Compound, Symmetry, Case, Method, Result, measured
ordered RuGe₀.₂₅Si₀.₇₅, "R3, rhombohedral", -, PET-OMat-S (machine-learned potential), lowest optical phonon at the zone centre (negative if imaginary) 135.1 cm⁻¹, -
GaAlN2, P3m1, -, DFT-PBEsol, lowest optical phonon at the zone centre (negative if imaginary) 181.8 cm⁻¹; mean electronic relative permittivity 5.129; long-wavelength refractive index (mean over directions) 2.265; birefringence (extraordinary less ordinary index) 0.040, "Al0.5Ga0.5N (alloy, P63mc): electronic permittivity 4.4 (film, in the basal plane, infrared ellipsometry)"
SnZnTe2, -, "sheet, +1.5% biaxial strain in its plane", DFT-PBE, lowest optical phonon at the zone centre (negative if imaginary) 23.01 cm⁻¹, -
ordered In₀.₅Ga₀.₅S, "R3m, rhombohedral", at the lattice parameters of InGaSe₂, PBE+D3(BJ), lowest optical phonon at the zone centre (negative if imaginary) 54.55 cm⁻¹, -
TaNb2VC3, R3m, -, MACE-MPA-0 (machine-learned potential), lowest optical phonon at the zone centre (negative if imaginary) 78.00 cm⁻¹, -
In₂NaSr, "Fm3̄m, cubic", uniaxially strained by -2.4% along [110], DFT-PBE, lowest optical phonon at the zone centre (negative if imaginary) 53.86 cm⁻¹, -
BiTeCl, "P6₃mc, hexagonal", +0.8% (0001) biaxial strain, PBE+D3(BJ), lowest optical phonon at the zone centre (negative if imaginary) 21.02 cm⁻¹, -
ceria (CeO₂), -, uniaxially strained by +2% along [110], DFT-PBE, lowest optical phonon at the zone centre (negative if imaginary) 242.6 cm⁻¹, -
Pb₂CaTeO₆, "Fm3̄m, cubic", -, SevenNet-l3i5 (machine-learned potential), lowest optical phonon at the zone centre (negative if imaginary) -183.8 cm⁻¹, -
PbCs₂PBr, "Cmmm, orthorhombic", -, DFT (LDA), lowest optical phonon at the zone centre (negative if imaginary) 25.03 cm⁻¹, -
GeSb2Te4, -, sheet, DFT-PBEsol, lowest optical phonon at the zone centre (negative if imaginary) 35.89 cm⁻¹, -
Mo₂HfN₃, "P6̄m2, hexagonal", -, PET-MAD-S 1.6 (machine-learned potential), lowest optical phonon at the zone centre (negative if imaginary) 80.32 cm⁻¹, -
BiCdBaF, "P4/nmm, tetragonal", uniaxially strained by +2% along [001], PET-MAD-S 1.6 (machine-learned potential), lowest optical phonon at the zone centre (negative if imaginary) 43.75 cm⁻¹, -
ScBCO, -, 2D sheet, DFT-PBE, lowest optical phonon at the zone centre (negative if imaginary) -125.5 cm⁻¹, -
Li2AuGa, F-43m, at 5 GPa, DFT-PBE, lowest optical phonon at the zone centre (negative if imaginary) 148.2 cm⁻¹, -
cubic perovskite PbRbBr₃, -, -, DFT (LDA), lowest optical phonon at the zone centre (negative if imaginary) -35.45 cm⁻¹, -